monoclinic MoMn3O8 (space group P2/m), (001)-plane biaxial strain: +1%; DFT (PBE); largest local spin magnetic moment μ_spin: 2.373 μB; elastic strain energy: 1.464 meV atom⁻¹; average in-plane stress (σxx + σyy)/2 (tensile > 0): 2.613 GPa
orthorhombic FeBiI (space group Pmn21); DFT (PBEsol); largest local spin magnetic moment μ_spin: 1.849 μB
Sr2VAs2O9 (space group Cc); r2SCAN meta-GGA; largest local spin magnetic moment μ_spin: 1.050 μB
spinel CoCr2O4 (space group Fd-3m), (001)-plane biaxial strain: -0.8%; DFT (PBEsol); largest local spin magnetic moment μ_spin: 2.728 μB; elastic strain energy: 1.053 meV atom⁻¹; average in-plane stress (σxx + σyy)/2 (tensile > 0): -1.867 GPa
rhombohedral SrNi3Pb4O12 (space group R3); r2SCAN meta-GGA; largest local spin magnetic moment μ_spin: 1.640 μB
rhombohedral AgCrS2 (space group R3m); DFT (PBE); largest local spin magnetic moment μ_spin: 3.214 μB [experimental value: ordered moment = 2.66 μB (for Cr, at 1.5 K, by neutron diffraction, on a powder)]
monoclinic NaVPO5 (space group C2/c), ↑↓↑↓ spin stacking of (001) planes; r²SCAN+rVV10; largest local spin magnetic moment μ_spin: 0.980 μB
cubic K2ReBr6 (space group Fm-3m); DFT (PBE) (remark: not the ground state); largest local spin magnetic moment μ_spin: 1.935 μB
orthorhombic Na2ZnFeF7 (space group Ima2); r2SCAN meta-GGA; largest local spin magnetic moment μ_spin: 4.290 μB
Ruddlesden-Popper Sr3Fe2O6, (110)-plane biaxial strain: -2.4%; DFT (PBE); largest local spin magnetic moment μ_spin: 3.441 μB; elastic strain energy: 12.70 meV atom⁻¹; average in-plane stress (σxx + σyy)/2 (tensile > 0): -6.092 GPa
monoclinic CdMnSeTe (space group Cm), +0.75% axial strain in the [100] direction; r2SCAN meta-GGA; largest local spin magnetic moment μ_spin: 4.170 μB
BaNiP (space group P213); DFT (PBE); largest local spin magnetic moment μ_spin: 0.000 μB
orthorhombic Gd2AuSi3 (space group Fmmm); PBE+U; largest local spin magnetic moment μ_spin: 6.930 μB
rhombohedral Mn2CoMoO6 (space group R3); r2SCAN meta-GGA; largest local spin magnetic moment μ_spin: 4.500 μB
tetragonal MnO2 (space group I41/amd); DFT-LDA (remark: not the ground state); largest local spin magnetic moment μ_spin: 2.622 μB; ΔE (vs. Fd-3m phase): -9.86 meV atom⁻¹ [experimental value: MnO2 (rutile, P42/mnm): ordered moment = 2.34 μB (for Mn, neutron scattering)]
rhombohedral ZnNiO2 (space group R-3m), in the unit cell of CdNiO2; DFT-LDA; largest local spin magnetic moment μ_spin: 1.495 μB
layered perovskite K2MnF4, -0.75% axial strain in the [110] direction; r2SCAN meta-GGA; largest local spin magnetic moment μ_spin: 4.469 μB [experimental value: unstrained K2MnF4 (tetragonal, I4/mmm): ordered moment = 4.5 μB (for Mn, neutron diffraction)]
monoclinic ordered MnS0.5Se0.5 (space group C2/m), under uniaxial strain of +1.6% in the [001] direction, other dimensions fixed; DFT-LDA; largest local spin magnetic moment μ_spin: 3.886 μB; harmonic mean of the directional hole effective masses: 0.223 m_0
monoclinic Mn2TeO4 (space group P21/c); r2SCAN meta-GGA; largest local spin magnetic moment μ_spin: 4.510 μB
tetragonal Ce2NbVO8 (space group I-4); optB88-vdW; largest local spin magnetic moment μ_spin: 0.729 μB
HgCr2S4 (space group Fd-3m); r²SCAN+rVV10; largest local spin magnetic moment μ_spin: 3.030 μB [experimental value: ordered moment = 2.7 μB (for Cr, 1.5 K, neutron powder diffraction)]
monoclinic MgCo2V2O8 (space group C2/m); PBE+U; largest local spin magnetic moment μ_spin: 2.710 μB
monoclinic HfTi2VO8 (space group Cm), (001)-plane biaxial strain: +3%; DFT (PBE); largest local spin magnetic moment μ_spin: 0.961 μB; elastic strain energy: 19.00 meV atom⁻¹; average in-plane stress (σxx + σyy)/2 (tensile > 0): 7.760 GPa
monoclinic Na2V2O3F2 (space group C2/m); PBE+U; largest local spin magnetic moment μ_spin: 1.840 μB
tetragonal MnHgS2 (space group P-4m2); HSE06 hybrid DFT (remark: not the ground state); largest local spin magnetic moment μ_spin: 4.475 μB
Hf2TiVO8 (space group Cm); mBJ; largest local spin magnetic moment μ_spin: 0.925 μB
tetragonal Sr3MoCrO7 (space group I4mm); PBE+U; largest local spin magnetic moment μ_spin: 2.870 μB
orthorhombic Fe2Co2MnO8 (space group C2221); PBE+U; largest local spin magnetic moment μ_spin: 4.310 μB
orthorhombic Eu2Rh3Sn5 (space group Cmc21); PBE+U; largest local spin magnetic moment μ_spin: 6.720 μB
orthorhombic CsKCrO3 (space group Cmce); PBE+U; largest local spin magnetic moment μ_spin: 1.910 μB
rhombohedral Co3NiSb6As6 (space group R-3); DFT (PBE); largest local spin magnetic moment μ_spin: 0.000 μB
tetragonal Sr2MnO4 (space group I4/mmm); DFT (PBE); largest local spin magnetic moment μ_spin: 2.621 μB [experimental value: ordered moment = 2.42 μB (K2NiF4 type, for Mn, along c, neutron diffraction)]